Computed values

Formula & Symmetry & Case & Method & Remark & Result & experimental value \\
\hline
Mg4Ta3TiN8 & R-3m & neutral Mg vacancy (site 2 of 2), 32-atom cell & HSEsol & - & density of states N(E) averaged over approximately EF ± 0.4 eV 0.203 states/eV per atom & - \\
VCoS₃ & P2₁/m & neutral vanadium-on-Co antisite, 30-atom cell, from the pure elements & rVV10 & - & energy of formation -0.88 eV & - \\
RhIrLa₂Mg₄ & Amm2 & - & r²SCAN & - & density of states N(E) averaged over approximately EF ± 0.4 eV 0.618 states/eV per atom & - \\
GaNi₃Mn & - & (110)-oriented film, about 8 Å thick (on the ordered crystal's own axes), with Pt for the outermost Ni & GGA-PBEsol & doubtful: the cells may differ in a second way, such as a distortion that only some of them made, so their differences needn't come from the stated change & total magnetic moment per atom 0.87 μB per atom & - \\
zircon-type VYO₄ & - & Dy_Y, 1 in 6 & PBE0 & - & theoretical energy gap between occupied and unoccupied states 5.083 eV; net spin magnetization integrated over the cell 5 μ_B; maximum site-projected spin moment 4.944 μ_B & - \\
FeHgC₄N₄S₄ & I4̄ & B_C, 12.5% B & r²SCAN & - & unit cell dimension a 11.15 Å; lattice parameter c 4.613 Å; average nearest-neighbor distance at the doped site 1.286 Å; ΔV/V (per-atom volumes) 1.395 % & - \\
AlAgCo₂ & P6̄m2 & - & r2SCAN+rVV10 & - & density of states N(E) averaged over approximately EF ± 0.2 eV 0.532 states/eV per atom; average Fermi velocity 3.591 10⁵ m/s; spin polarisation near the Fermi level -29.88 %; maximum site-projected spin moment 1.632 μ_B & - \\
Al₂GaN₃ & I4̄m2 & (100)-oriented surface, 7.8 Å film & HISS & - & theoretical band-gap energy 3.98 eV & Al2GaN3 (alloy, P63mc): band gap 4.87 eV (film, optical transmittance and reflectance) \\
AlGa₇P₄As₄ & P3m1 & Si_As (site 4 of 4), 1 in 12 & DFT-LDA & - & theoretical largest eigenvalue gap in the neighborhood of the Fermi level 0.542 eV; theoretical energy gap between occupied and unoccupied states 0.000 eV & - \\
HfZr2Ti5N4 & Pmm2 & Nb substituting for Ti (site 4 of 4), 1 in 15 & HSE & doubtful: it includes the strain energy of another functional's geometry & substitution energy 0.48 eV & - \\
Ta₂Hf₂TeS₃Se₄ & Cm & - & r2SCAN+D3(BJ) & - & formation energy -1.25 eV per atom & - \\
rhombohedral Ni₃C & - & Ta_Ni, 4.17% Ta & BLYP & - & density of states N(E) averaged over approximately EF ± 0.4 eV 0.586 states/eV per atom & - \\